Sc<sub>6</sub>SbSe<sub>5</sub>(10-1) surface in C2/m was studied in DFT-r2SCAN, where its surface energy γ equals 0.45 J m⁻².

Within DFT-r2SCAN, CaCu<sub>2</sub>O<sub>4</sub> in I4<sub>1</sub>/a (face: (1 0 1)) is found to have a surface energy γ of the (101) face with its energetically favored termination of 1.32 J m⁻².

ZrZn<sub>2</sub>Ga in P4/mmm was studied in DFT-r2SCAN, where its shear modulus G equals 75 GPa and its Young's modulus equals 184 GPa.

Within DFT-HSE06, ilmenite-type magnesium metastannate in R-3 is found to have a HSE06 Fermi surface complexity factor for electrons of 1, a HSE06 electron effective mass along the lightest direction of 0.32 m0, a HSE06 conduction-band effective mass in the heavy-mass direction of 0.34 m0, an assured N<sub>v</sub>*K* for electrons (HSE06) of 1, an assured electron DOS mass m<sub>de</sub> calculated with the HSE06 hybrid functional of 0.32 m0 and a minimum vertical separation between the two lowest conduction bands near the CBM (HSE06, up to 5 eV) of 3.38 eV.

V<sub>2</sub>O<sub>3</sub>(SO<sub>4</sub>)<sub>2</sub> in C2/c was studied in DFT-r2SCAN, where its magnetic moment equals 0.00 μB/atom.

Within DFT-r2SCAN, CsTlO(310) surface in C2/m is found to have a surface energy γ of 0.21 J m⁻².

Sc5Hf5Si6 in Amm2 was studied in DFT-r2SCAN, where its bulk modulus K equals 121 GPa.

SmMn<sub>6</sub>Ge<sub>6</sub> in P6/mmm was studied in DFT-r2SCAN (remark: 4f moments left out), where its highest magnetic moment on any atom equals 2.49 μ_B, its μ<sub>0M</sub> equals 0.00 T, its abs((N_↑ − N_↓)/(N_↑ + N_↓)) at E<sub>F</sub> equals 0.00 % and its energy of the lowest non-ferromagnetic order relative to the ferromagnetic state equals -16 meV per magnetic atom.

Ti8C4O3 in C2/m was studied in DFT-r2SCAN, where its formation enthalpy equals -1.72 eV per atom.

Ca<sub>2</sub>AuP in R-3m was studied in r²SCAN+rVV10, where its ρ equals 4.90 g/cm^3, its energy relative to competing phases equals 109 meV/atom and its cohesive energy E<sub>c</sub> equals 3.95 eV per atom.

Within DFT-HSE06, ordered BeSn<sub>0.5</sub>Ge<sub>0.5</sub>P<sub>2</sub> in I-4 is found to have a calculated E<sub>g</sub> of 1.63 eV.

The (100) surface of HfZr4N in C2/c was studied in DFT-r2SCAN (remark: on (100), nearest to Zr), where its activation barrier E<sub>a</sub> for H<sub>2</sub>O(ads) dissociation calculated with the r2SCAN functional equals 0.08 eV and its r2SCAN saddle-point energy for H<sub>2</sub>O dissociation equals -1.152 eV.

Sc<sub>6</sub>Te<sub>2</sub>Se(310) surface in C2/m was studied in DFT-r2SCAN, where its WF equals 3.34 eV.

sulvanite-type copper niobium selenide was studied in DFT-r2SCAN, where its formation enthalpy equals -0.61 eV per atom.

NiGe(BO3)2 in R-3 was studied in HSE06, on the structure from r²SCAN+U, of the electrons alone, at long wavelengths, where its optical anisotropy Δn equals 0.101 and its refraction index equals 1.860.

Within DFT-r2SCAN, YTl<sub>2</sub> in Cmmm is found to have an atomic volume of 26.7 A^3/atom.

Within DFT-r2SCAN, Co5Ni2 in C2/m is found to have a ρ of 9.17 g/cm^3, an energy relative to competing phases of 24 meV/atom, a cohesive energy E<sub>c</sub> of 4.70 eV per atom and a total DOS at the Fermi energy of 0.79 per eV per atom.

Within DD-r²SCANH with spin-orbit coupling, barium tungsten oxide-II is found to have a calculated E<sub>g</sub> of 6.15 eV.

Within DFT-HSE06, Cu<sub>2</sub>CdGeTe<sub>2</sub>Se<sub>2</sub> in C2 is found to have a HSE06 hole complexity factor of 0.9, a minimum effective mass of holes over all directions at the HSE06 level of 0.30 m0, a largest principal hole effective mass (HSE06) of 0.79 m0, a min[E<sub>VB1</sub>(k) − E<sub>VB2</sub>(k)] for the top two valence bands near the VBM (HSE06) of 0.05 eV, an assured hole complexity factor calculated with the HSE06 hybrid functional of 0.9 and an assured hole density-of-states effective mass (HSE06) of 0.44 m0.

Within HSE06 with spin-orbit coupling where it matters, at 300 K, neodymium ferrite in Pnma (carriers: holes) (remark: without spin-orbit coupling) is found to have a m*<sub>DOS</sub>,h (HSE06) of 1.83 m0.

Ba<sub>5</sub>Si<sub>2</sub>N<sub>6</sub> in P2<sub>1</sub>2<sub>1</sub>2<sub>1</sub> was studied in G0W0@r²SCAN (with r²SCAN's spin-orbit coupling added), where its calculated smallest direct gap from G0W0 with spin-orbit coupling equals 2.63 eV and its calculated G0W0+SOC direct–fundamental gap difference equals 0.07 eV.

Within DFT-r2SCAN, In24NbAs7O56 in C2 is found to have a formation enthalpy of -1.74 eV per atom.

Within r²SCAN+rVV10, RhPdPb<sub>4</sub> in I422 is found to have a magnetic moment of 0.00 μB/atom.

niobium(IV) oxide in I4<sub>1</sub>/a (without spin polarization) was studied in DFT-r2SCAN, where its bulk modulus K equals 229 GPa. Experimentally, NbO2 (distorted rutile (alpha), I41/a) has a bulk modulus of 230 GPa (powder, equation of state from x-ray diffraction).